Simulation summary

| Formula | Space group | Case | measured | Functional | Remark | Result |
|---|---|---|---|---|---|---|
| MnGa2O4 | C2/m | - | - | HSE06 hybrid DFT | not the ground state | lattice constant a 11.15 Å; lattice constant b 2.996 Å; lattice constant c 4.991 Å; density 5.685 g/cm³; mean distance to the nearest neighbour 1.936 Å; β of the conventional cell 115.2 ° |
| SrTiO3 (strontium titanate) | Imma, orthorhombic | - | SrTiO3 (Pm-3m): band gap 3.31 eV (powder, diffuse reflectance) | DD-r2SCANH | - | calculated widest gap near the Fermi level 3.785 eV; calculated gap between filled and empty levels 3.785 eV |
| BaSrPtZn | R3m, rhombohedral | - | - | r2SCAN meta-GGA | - | lattice constant a 4.473 Å; lattice constant c 24.51 Å |
| CsNa2H3 | Immm | neutral Cs vacancy, 30-atom cell | - | EV93 | - | calculated widest gap near the Fermi level 4.014 eV; calculated gap between filled and empty levels 0.000 eV |
| SrRuSi3 | I4mm | - | - | DFT (PBEsol) | - | elastic constant C33 180.6 GPa; elastic constant C44 52.52 GPa; Poisson's ratio (Hill average) 0.340 |
| D024 TiPt3 | P63/mmc, hexagonal | In on the Ti site (site 1 of 2), 1 out of 8 | - | r2SCAN meta-GGA | - | substitution energy 2.3 eV |
| ScHfAu4 | - | (010) film, about 9 Å thick ({100} on the underlying tetragonal axes), with Pt for the outermost Au | - | WC | - | density of states within about 0.2 eV of the Fermi level 0.640 states/eV per atom |
| HfTa2Nb2 | - | (0001) surface slab, thickness ≈ 10 Å, indices referred to the ordered cell | - | r2SCAN meta-GGA | - | work function 4.0 eV |
| Sr3In2As4 (110) surface | C2/m, monoclinic | 12.1 Å thin film | - | SevenNet-l3i5 (machine-learned potential) | - | surface energy 0.5 J/m² |
| SrHfCu4Al2 | P-6m2 | neutral Sr vacancy, 32-atom cell, from the pure elements | - | DFT (PBEsol) | - | defect formation energy 2.9 eV |
| ScV3Ru4 | P4/mmm, tetragonal | - | - | r2SCAN meta-GGA | - | lattice constant a 4.283 Å; lattice constant c 6.082 Å |
| TiCo5Al4 | P4/mmm | - | - | DFT (PBEsol) | - | bulk modulus 192 GPa |
| BaCa2Br6 | P-31m | - | - | vdW-DF2 | - | hole mass (harmonic mean over directions) 2.571 m_e |
| MgCdZr6 | Cmmm, orthorhombic | - | - | DFT (PBEsol) | - | transverse speed of sound in a polycrystal 2.596 km/s; elastic Debye temperature 310.9 K; highest zone-centre vibration of the computed cell 273.9 cm⁻¹ |
| FeAl3 (iron trialuminide) | P42/mnm, tetragonal | Ru on the Fe site, 1 out of 8 | - | DFT (PBEsol) | - | substitution energy -0.4 eV |
| AgCuF6 | R-3, rhombohedral | Au on the Cu site, 1 out of 4 | - | DFT (PBEsol) | - | net spin moment of the cell 2 μB; largest spin moment on one atom 0.656 μB |
| Nb2Fe (100) surface | I4/mmm, tetragonal | 7.8 Å thin film | - | MEAM (force field) | - | surface energy 2.4 J/m² |
| SnCSi6 | I212121, orthorhombic | - | - | PET-MAD-S 1.6 (machine-learned potential) | - | elastic Debye temperature 529.2 K |
| Ni7Al3 (010) surface | C2/m, monoclinic | 5.4 Å thin film | - | DFT (PBEsol) | - | work function 4.8 eV |
| YNiB4 | I4/mmm, tetragonal | Al on the B site (3-fold site), 1 out of 16 | - | r2SCAN meta-GGA | - | lattice constant a 7.604 Å; lattice constant c 8.738 Å; mean distance from the doped site to its 3 nearest neighbours 2.031 Å; change in volume per atom 5.247 % |
| MgZn2Se2Te | Cm, monoclinic | - | - | HSE06 hybrid DFT | - | calculated band gap 2.4 eV |
| RhSn2 | I4/mcm | (101) surface, 8.5 Å film | bulk RhSn2 (C16, I4/mcm): band gap 0 eV (a metal, no gap) | rev-vdW-DF2 | - | calculated band gap 0.0 eV |
| Sc5Co4Sn (110) surface | P4/mmm, tetragonal | 8.7 Å thin film | - | HSE12s | - | calculated band gap 0.0 eV |
| K3B6O10Cl | R3m | neutral B vacancy (4-fold site), 60-atom cell | - | PBEsol+SOC | - | net spin moment of the cell 2.999 μB; largest spin moment on one atom 0.563 μB; largest orbital moment on one atom, in size 0.008 μB |